Simulation summary

PBEsol predicts that Sc3TiW6Si8 (P21) has a V/N of 15.1 Å3/atom.
r2SCAN+rVV10 predicts that HfSbPS6 (P21) has a V/N of 26.4 Å3/atom.
r2SCAN+U gives Cs16Ni7MnF48 (Fm-3m) a V/N of 19.6 Å3/atom.
r²SCAN predicts that In3C (Pm-3m) has a V/N of 27.0 Å3/atom.
r2SCAN+rVV10 gives Nb2Se5 (C2/m) a V/N of 22.6 Å3/atom.
r²SCAN predicts that Ga2TaO5 (Pc) has a V/N of 11.8 Å3/atom.
r2SCAN+rVV10 predicts that MnZrSe3 (P21/m) has a V/N of 23.2 Å3/atom.
r²SCAN predicts that Sr2N2Se (I41/amd) has a V/N of 21.4 Å3/atom.
r2SCAN+rVV10 gives ZrCO4 (P-1) a V/N of 12.4 Å3/atom.
r²SCAN predicts that Ca2ZrO3 (P63/mmc) has a V/N of 12.9 Å3/atom.
r²SCAN gives Mn11Pb2As6 (P-3m1) a V/N of 19.3 Å3/atom.
r²SCAN predicts that TiNbCrMnNi (P4/nmm) has a V/N of 13.6 Å3/atom.
r2SCAN+rVV10 predicts that Si2Sb3 (P-1) has a V/N of 27.3 Å3/atom.
r²SCAN gives HfTa2N4H2 (P-3m1) a V/N of 9.9 Å3/atom.
r²SCAN predicts that CaMnHf2Se6 (P-1) has a V/N of 26.5 Å3/atom.
HSE06+D3 gives MgNiFeSnSe4 (Pmm2) a V/N of 21.8 Å3/atom.
r2SCAN+rVV10 gives ZrNbTe5 (P21/m) (no spin) a V/N of 28.7 Å3/atom.
When GeS2 (I-42d) is measured, the volume is 22.88 Å³/atom (diffraction). r²SCAN predicts that GeS2 (Cmcm) has a V/N of 20.2 Å3/atom.
r2SCANh predicts that NaThTaO5 (P4/nmm) has a V/N of 17.1 Å3/atom.
r²SCAN predicts that ZrCo3Ge3 (Cmmm) has a V/N of 13.6 Å3/atom.
r²SCAN gives SrW5Si3 (I4/mmm) a V/N of 17.8 Å3/atom.
r2SCAN+rVV10 predicts that Zn3O2S (P21) has a V/N of 13.8 Å3/atom.
When VO (Fm-3m) is measured, the volume is 8.57 Å³/atom (diffraction). HSE06 predicts that VO (Pmmn) has a V/N of 9.8 Å3/atom.
r²SCAN predicts that Ca2Au2O3 (Pmm2) has a V/N of 14.9 Å3/atom.